Task: estimate the r²SCAN result for Cs2NaAsF6 (Fm-3m).
Answer: formation energy -2.69 eV/atom

Task: estimate the r2SCAN+rVV10 result for monoclinic ordered SiNI0.5Br0.5 (C2).
Answer: formation energy -1.01 eV/atom

Q: What does r²SCAN give for tetragonal BaZrO3 (I4/mcm)?
A: The formation energy is -3.60 eV/atom.
Experiment gives BaZrO3 (Pm-3m) a formation enthalpy of -1780 kJ/mol (298 K, Barin's thermochemical tables).

Q: What does r²SCAN give for orthorhombic YNbCo2Ge2Si2 (Pmma)?
A: The formation energy is -0.41 eV/atom.

Q: What does r²SCAN give for tetragonal NbSiSb (P4/nmm)?
A: The formation energy is -0.46 eV/atom.

Q: What does r2SCAN+rVV10 give for tetragonal Y2IrC2 (I4/mmm)?
A: The formation energy is -0.47 eV/atom.

Task: estimate the r²SCAN result for orthorhombic LiPt2Cu (Pmm2).
Answer: formation energy -0.41 eV/atom

Q: What does r²SCAN give for ThCoP (Pnma)?
A: The formation energy is -0.95 eV/atom.